DFT results

formula & space group & case & theory & volume [Å^3/atom] & measured \\
\hline
Ti3Rh5 & Pbam & - & DFT (r2SCAN) & 14 & volume = 14.24 Å³/atom (diffraction) \\
KLaSiSe$_{4}$ & P2$_{1}$, #4 & - & r²SCAN+rVV10 & 29 & - \\
matlockite (lead chloride fluoride) & - & - & optB86b-vdW & 20 & volume = 20.31 Å³/atom (diffraction) \\
MoTc$_{3}$AlB$_{4}$ & Pmm2, #25 & - & hybrid DFT (HSE06) & 10 & - \\
SrNi3Ge2 & P63/mmc & - & DFT (LDA) & 16 & - \\
Re3BeAlSi4 & Imm2 & - & DFT (r2SCAN) & 13 & - \\
ScAl$_{2}$C$_{2}$ & P$\bar{3}$m1, #164 & - & DFT (r2SCAN) & 12 & - \\
LiRhSe$_{2}$ & P$\bar{3}$m1, #164 & - & DFT (r2SCAN) & 18 & - \\
K2CuAuI4 & Fmm2 & - & r²SCAN+rVV10 & 37 & - \\
LiSi8 & I-42m & - & DFT (r2SCAN) & 18 & - \\
Na$_{2}$LiAlF$_{6}$ & I4$_{1}$/acd, #142 & - & r²SCAN+rVV10 & 11 & Na2LiAlF6 (P21/c): volume = 10.63 Å³/atom (293 K, diffraction) \\
fluorite-type cobalt disilicide & - & - & DFT (r2SCAN) & 13 & volume = 12.87 Å³/atom (diffraction) \\
Bi$_{3}$SnO$_{7}$ & P1, #1 & no spin & r²SCAN+rVV10 & 15 & - \\
TlICl & I4/mmm, #139 & - & r²SCAN+rVV10 & 36 & - \\
Rb$_{2}$TeSe$_{2}$ & Imm2, #44 & - & r²SCAN+rVV10 & 33 & - \\
FeNiBe3 & Cmcm & no spin & DFT (r2SCAN) & 8 & - \\
half-Heusler LiCdAs & - & - & r²SCAN+rVV10 & 20 & - \\
CsTaO$_{2}$F$_{2}$ & P4/mmm, #123 & - & hybrid DFT (HSE06) & 17 & - \\
Li$_{3}$Pt$_{3}$BeB & P$\bar{6}$, #174 & - & DFT (r2SCAN) & 12 & - \\
EuSn$_{2}$Cl$_{6}$ & P$\bar{6}$2m, #189 & - & r²SCAN+rVV10 & 24 & - \\
HfSnN$_{2}$ & R3m, #160 & - & DFT-PBE & 16 & - \\
Li$_{2}$NiCoO$_{4}$ & P2/c, #13 & - & r²SCAN+U & 8 & - \\
Ga$_{2}$BrF & I$\bar{4}$m2, #119 & - & HSE06+D3 & 27 & - \\
NaRuAs & P4/nmm, #129 & - & DFT-PBE & 19 & - \\
lithium zinc nitride & P4$_{2}$/mmc, #131 & - & rev-vdW-DF2 & 10 & LiZnN (F-43m): volume = 9.67 Å³/atom (diffraction) \\
ZrNbTlC & P-6m2 & - & DFT (r2SCAN) & 17 & - \\
LiNiSb & P6$_{3}$/mmc, #194 & - & DFT (r2SCAN) & 17 & - \\
NaSbP$_{2}$S$_{6}$ & R3, #146 & - & r²SCANh & 24 & - \\
AcBr3 & P63/m & - & r²SCAN+rVV10 & 33 & volume = 33.06 Å³/atom (diffraction) \\
ThNi5H & P3m1 & - & DFT (r2SCAN) & 12 & - \\
NaBaP & P$\bar{6}$2m, #189 & - & r²SCAN+rVV10 & 28 & volume = 28.37 Å³/atom (diffraction) \\
ScBr3 & C2/m & - & r²SCAN+D4 & 31 & - \\